Computed values

We ran r2SCAN on Nb3Sb2Te5 (space group I-43m) and found that its phononic thermal conductivity κ_ph parallel to the crystallographic a axis at 300 K from the BTE at the r2SCAN level is 9.98 W/m·K, its r2SCAN lattice thermal conductivity κ_L in the b direction at 300 K from the phonon Boltzmann equation is 9.98 W/m·K, its κ_L along c at 300 K (r2SCAN-BTE) is 9.98 W/m·K, its phonon mean-free-path at a normalised accumulated thermal conductivity of 0.5 at 300 K (Peierls–Boltzmann equation, r²SCAN) is 116.9 nm, its isotope-pure κ_ph at T = 300 K, averaged over directions (BTE, r2SCAN) is 10.40 W/m·K and its proportion of heat-carrying phonon scattering due to four-phonon interactions in an r2SCAN BTE calculation at 300 K is 1.0 %.
When AgCNO (space group Cmcm) is calculated with the Bethe-Salpeter equation for an X-ray absorption spectrum (on r2SCAN's bands), the BSE-calculated cross-section σ at the first peak of the carbon K-edge NEXAFS spectrum is 6.90 Mb.
We ran Meep, on r2SCAN+rVV10 on Ca₂Co₄Ge₃P (space group P4mm) and found that its polarization extinction ratio (PER) of the wire grid at 193 nm is 24.8 dB and its WGP transmittance at 193 nm is 28 %.
When Ga₂SiTe (space group I4̄2d) is calculated with HSE06, the theoretical minimum vertical gap between the valence and conduction bands is 1.57 eV.
When the (211) surface of B2 HfCo (space group Pm-3m) is calculated with r2SCAN, the work function φ is 3.8 eV.
We ran r2SCAN on InAl₇As₈(110) (space group F4̄3m) and found that its surface energy is 0.8 J/m^2.
When Cu₂ZnSiSe₂S₂ (space group C2) is calculated with HSE06, the theoretical minimum vertical gap between the valence and conduction bands is 2.45 eV, the theoretical E_g (with SOC) is 2.41 eV, the mass density is 4.62 g/cm3 and the decomposition energy ΔE_d (compound minus competing phases) is 8 meV/atom.
When Al10Si2O19 (space group Pm) is calculated with r2SCAN+rVV10, the compression modulus is 129 GPa. In experiments on Al5SiO9.5 (alloy, mullite, Pbam), the bulk modulus is 169.4 GPa (single crystal, 298 K, derived from single-crystal elastic constants, Brillouin spectroscopy).
When M'-LuTaO₄ is calculated with G0W0 from r2SCAN (with r2SCAN's spin-orbit coupling added), the theoretical lowest direct G₀W₀ quasiparticle gap including SOC is 6.57 eV and the theoretical direct QP gap minus fundamental QP gap (G_0W_0, SOC included) is 0.32 eV.
When Cs₂AgNbTe₄(011) (space group Fddd) is calculated with r2SCAN+rVV10, the surface energy is 0.2 J/m^2.
We ran r2SCAN on MgAs₂O₆ (space group P3̄1m) and found that its volume per atom is 10 Å^3/atom.
When TiP₂O₇ (space group P2₁) is calculated with r2SCAN+U, the compression modulus is 70 GPa. In the lab, TiP2O7 (Pa-3) shows a bulk modulus of 42 GPa (high-pressure synchrotron X-ray powder diffraction).
We ran r2SCAN on the (100) surface of RhPdSn (space group Pnma) and found that its work function φ is 4.6 eV.
When Cs₂Bi₈Se₁₃ (space group P2₁/m) is calculated with r2SCAN+rVV10, the compression modulus is 32 GPa.
When CaIn(112) (space group I4/mmm) is calculated with r2SCAN+rVV10, the work function φ is 3.0 eV.
We ran r2SCAN, from the optical spectrum on La₄GeSbTe₂ (space group P2/m) and found that its plasma frequency of the conduction electrons is 3.00 eV.
When TiTaN (space group P4/nmm) (double counting: following, bands: r2scan, kelvin: 600, wavelength: 5000) is calculated with r2SCAN+DMFT at 600 K with no U on the anions, paramagnetic, from the conductivity under 0.5 eV, the ħω_p (DMFT, σ(ω) integrated from 0 to 0.5 eV) is 4.48 eV.
When Mn₃Zn₁₁(001) (space group Immm) is calculated with r2SCAN, the surface energy is 1.0 J/m^2.
When Ag₂InAlSe₄(312) (space group I4̄) is calculated with r2SCAN (remark: perhaps lowered by a distortion), the surface energy is 0.5 J/m^2.
We ran r2SCAN, from the Fermi surface on Li₂PdGa (space group F4̄3m) and found that its average plasma frequency is 7.60 eV.
We ran r2SCAN+U on quadruple perovskite YCu₃Mn₄O₁₂ and found that its modulus of elasticity in shear is 111 GPa and its Young's modulus of elasticity is 286 GPa.
We ran the Bethe-Salpeter equation for an X-ray absorption spectrum (on r2SCAN's bands) on CsNaF₂ (space group P4/nmm) (remark: at one of F's 2 sites) and found that its BSE-calculated cross-section σ at the first peak of the fluorine K-edge NEXAFS spectrum is 1.87 Mb.
When ZrVO₄ (space group C2/c) is calculated with r2SCAN, the mass density is 5.47 g/cm3, the decomposition energy ΔE_d (compound minus competing phases) is 12 meV/atom and the cohesive energy (E_coh) is 6.80 eV atom⁻¹.
We ran r2SCAN on Mg2Ga4Si5O18 (space group Cccm) and found that its mass density is 3.12 g/cm3, its decomposition energy ΔE_d (compound minus competing phases) is 21 meV/atom and its cohesive energy (E_coh) is 5.77 eV atom⁻¹.
We ran r2SCAN+rVV10 on Cu₂CdSiTe₂S₂ (space group Fmm2) and found that its volume per atom is 23 Å^3/atom.
When the (001) surface of Sb3Te (space group Cmcm) is calculated with r2SCAN+rVV10, the surface energy is 0.4 J/m^2.
We ran r2SCAN on Sr₂Zn₃As₂O₂(118) (space group I4/mmm) and found that its surface energy is 0.8 J/m^2.
When Nd5ThSb6 (space group C2/m) is calculated with r2SCAN, the room-temperature resistivity is 24 μΩ cm.
When NaCaTa₂O₆ (space group R32) is calculated with r2SCAN, the mass density is 7.15 g/cm3, the decomposition energy ΔE_d (compound minus competing phases) is 36 meV/atom, the cohesive energy (E_coh) is 6.62 eV atom⁻¹ and the D(E_F) is 0.20 per eV per atom.
When cubic CdTe (bands: hse06, direction: fastest, kelvin: 300, field: 20, length: 50, screening: 0.06) is calculated with ensemble Monte Carlo (on r2SCAN's valleys corrected by HSE06, with an input set by hand) (remark: with an input chosen by hand), the maximum of the electron velocity–field curve is 1.50 10⁷ cm/s, the field required for 90% of maximum electron velocity is 15 kV/cm, the field E_peak of maximum electron drift velocity is 19 kV/cm, the percentage fall in electron velocity from its maximum on doubling the field is 36 %, the electron drift velocity under an applied field of 20 kV/cm is 1.49 10⁷ cm/s and the mean electron energy ⟨E⟩ (F = 20 kV/cm) is 0.398 eV.
We ran r2SCAN on rock salt ScS (space group Fm3̄m) and found that its modulus of elasticity in shear is 60 GPa and its Young's modulus of elasticity is 152 GPa.
We ran r2SCAN on Tb₅MgIn₃ (space group P6₃/mcm) (remark: 4f moments left out; the magnetic order is undecided) and found that its maximum local magnetic moment is 0.16 Bohr magnetons, its saturation magnetization is 0.05 T, its magnitude of the spin polarisation of the Fermi-level density of states is 27 % and its E(lowest non-FM order) − E(FM) is 0.0 meV per magnetic atom.